[PET-OMat-S (machine-learned potential)] Fe₃PdCo₃ [R3]: C44 = 38.47 GPa
[DFT-PBE] B20 osmium monosilicide: volume = 14 Å³/atom; vs experiment: volume = 13.22 Å³/atom (diffraction)
[PET-MAD-S 1.6 (machine-learned potential)] NbTaN₂ [P6̄]: C44 = 187.8 GPa
[DFT-PBE] tetrataenite (FeNi): net magnetic moment μ = 1.7 Bohr magnetons per atom; vs experiment: FeNi (alloy, Fm-3m): saturation moment per atom = 1.64 μB (magnetic induction)
[PET-OMat-S (machine-learned potential)] Pt₂GeSi [P2₁/m], +0.5% biaxial strain in the (010) plane: strain energy Es = 0.389 meV/atom, mean in-plane stress σ∥ (positive = tensile) = 0.736 GPa
[DFT (LDA)] TaScCa₂O₆ [Pmm2] (remark: doubtful): conduction-band effective mass = 0.78 mₑ
[DFT-PBEsol] WTaC₂ [P4/mmm], -0.75% biaxial strain in the (001) plane (remark: doubtful): strain energy Es = 3.636 meV/atom
[SevenNet-0 (machine-learned potential)] Ta₅HfC₆ [C2/m]: ΔEf = -0.7 eV per atom